Experiment gives CoPt (P4/mmm) a volume of 13.34 Å³/atom (diffraction).
Task: estimate the EAM (force field) result for CoPt (P4/nmm).
Answer: atomic volume 13 Å³/atom

Q: What does GGA-PBEsol give for NpAlGa (P6_3/mmc)?
A: The atomic volume is 18 Å³/atom.

Task: estimate the r²SCAN result for RuNiCu5Al (Pmm2).
Answer: atomic volume 12 Å³/atom

Task: estimate the PET-OMAD-S (machine-learned potential) result for Tl3AsTe3 (R3m).
Answer: atomic volume 32 Å³/atom

As measured, VO2 (P42/mnm) has a volume of 9.77 Å³/atom (diffraction).
Task: estimate the r²SCAN result for tetragonal rutile vanadium dioxide.
Answer: atomic volume 10 Å³/atom

Experiment gives TiAl2 (Cmmm) a volume of 16.09 Å³/atom (diffraction).
Task: estimate the DFT-LDA result for TiAl2 (Cmmm).
Answer: atomic volume 15 Å³/atom

Q: What does PET-OMAD-S+D3(BJ) (machine-learned potential) give for Ga2STe2 (Imm2) (+0.75% (100) biaxial strain)?
A: The atomic volume is 26 Å³/atom.

Task: estimate the r²SCAN+D3(BJ) result for C4H12Br4FeP (F-43m) (-1% (001) biaxial strain).
Answer: atomic volume 15 Å³/atom

Experimentally, unstrained Y2Si2O7 (C2/m) has a volume of 12.92 Å³/atom (280 K, diffraction).
Q: What does r²SCAN give for YDS (Fd-3m) (+0.5% uniaxial strain parallel to [110])?
A: The atomic volume is 10 Å³/atom.

Q: What does GGA-PBEsol give for Sc6Ru4FeCo (P4/mmm) (+1% uniaxial strain parallel to [100])?
A: The atomic volume is 16 Å³/atom.

Q: What does GGA-PBEsol give for Sr4Ir4Ga2SiGe (I4mm) (-1.2% uniaxial strain parallel to [100])?
A: The atomic volume is 23 Å³/atom.

Q: What does r²SCAN+D3(BJ) give for C12H14Cl2P2O8 (P-1)?
A: The atomic volume is 11 Å³/atom.